Calculations on Cu₂CdGeTe₄ (I-4) with PBE yield a V/N of 30 A^3/atom.
With rev-vdW-DF2, we obtain for BeAg2SiC2 (P-6m2) a V/N of 13 A^3/atom.
Calculations on TiTaC2 (Pmmn) with r2SCAN+rVV10 yield a V/N of 11 A^3/atom.
Calculations on Cd2STe (Cm) with PBEsol yield a V/N of 24 A^3/atom.
Calculations on V₄CN₃ (Pm-3m) (-2.4% uniaxial deformation along [001]) with r2SCAN yield a V/N of 9 A^3/atom.
With PBEsol, we obtain for ordered ScIn₀.₅Ga₀.₅O₃ (R3) (-1% uniaxial deformation along [0001]) a V/N of 11 A^3/atom.
Calculations on KNaNiF₄ (Fmm2) (7.5 GPa) with PBE yield a V/N of 13 A^3/atom.
Calculations on LiCdCoF₆ (C2/c) with PBE+U yield a V/N of 12 A^3/atom.
Calculations on Cd₃Sn₅O₈ (Fmm2) with rev-vdW-DF2 yield a V/N of 18 A^3/atom.
With PBE+D3(BJ), we obtain for TiReS₄ (P-6m2) a V/N of 18 A^3/atom.
With SevenNet-l3i5 (machine-learned potential), we obtain for Co3O4 (Fd-3m) (remark: not the ground state) a V/N of 10 A^3/atom. As measured, Co3O4 (Fd-3m) has a volume of 9.43 Å³/atom (301 K, diffraction).
Calculations on La2HgPbSi2 (Imm2) with PBEsol yield a V/N of 25 A^3/atom.
With PBEsol, we obtain for InGa₂N₃ (C222) a V/N of 13 A^3/atom.
With PBE, we obtain for GeHf₅N₈ (Pm) a V/N of 16 A^3/atom.
Calculations on niobium monocarbide (P6₃/mmc) with BLYP yield a V/N of 14 A^3/atom. In experiments on NbC (Fm-3m), the volume is 11.16 Å³/atom (diffraction).
With PBEsol, we obtain for cobalt diantimonide (Pnnm) a V/N of 20 A^3/atom.
With LDA, we obtain for ordered Cd₀.₇₅Hg₀.₂₅S₀.₂₅Te₀.₇₅ (R3m) a V/N of 30 A^3/atom.
Calculations on In₂Ga₂P₃F₃ (R3) with LDA yield a V/N of 20 A^3/atom.
With Buckingham (force field), we obtain for TiO2-II (Pbcn) a V/N of 10 A^3/atom. Experimentally, TiO2 (P42/mnm) has a volume of 10.39 Å³/atom (300 K, diffraction).
Calculations on MgZnGeO₄ (Imma) (-2% uniaxial deformation along [100]) with rigid-ion Morse (force field) yield a V/N of 10 A^3/atom.
With PET-OMat-S (machine-learned potential), we obtain for Ba₂LaTaO₆ (R-3) (biaxial ε∥ = -1%, (0001) plane) a V/N of 16 A^3/atom.
Calculations on Ti₂CN (P3m1) (-1.2% uniaxial deformation along [0001]) with PBE yield a V/N of 10 A^3/atom.
Calculations on lithium bismuthate (R-3c) with PBE yield a V/N of 12 A^3/atom.
Calculations on Mn₂CuCdSb₂ (R3m) with PBEsol yield a V/N of 21 A^3/atom.
With PET-OMat-S (machine-learned potential), we obtain for Co₃Ni₃Sn₄S₄ (Cm) (biaxial ε∥ = +0.8%, (001) plane) a V/N of 16 A^3/atom.
With PBEsol, we obtain for CrMoN2 (P-3m1) (+1.5% uniaxial strain along [1-100]) a V/N of 9 A^3/atom.
With EAM (force field), we obtain for Fe8CoNi3 (P-3m1) a V/N of 11 A^3/atom.
With SevenNet-0 (machine-learned potential), we obtain for MoSnS4 (Cmmm) (at 1 GPa) a V/N of 22 A^3/atom.
With GFN1-xTB (tight binding), we obtain for Bi₃SbTe₆ (R3m) (biaxial ε∥ = -0.8%, (0001) plane) a V/N of 30 A^3/atom.
With MACE-MPA-0 (machine-learned potential), we obtain for BaPbZr₂O₆ (Pmm2) a V/N of 15 A^3/atom.
Calculations on InAuO (P4/mmm) with r2SCAN+rVV10 (remark: doubtful: it relaxed to a cell whose proportions differ from the given one's by over 8%) yield a V/N of 17 A^3/atom.
With PBEsol, we obtain for Y₂Sc₂InN₅ (R3m) a V/N of 13 A^3/atom.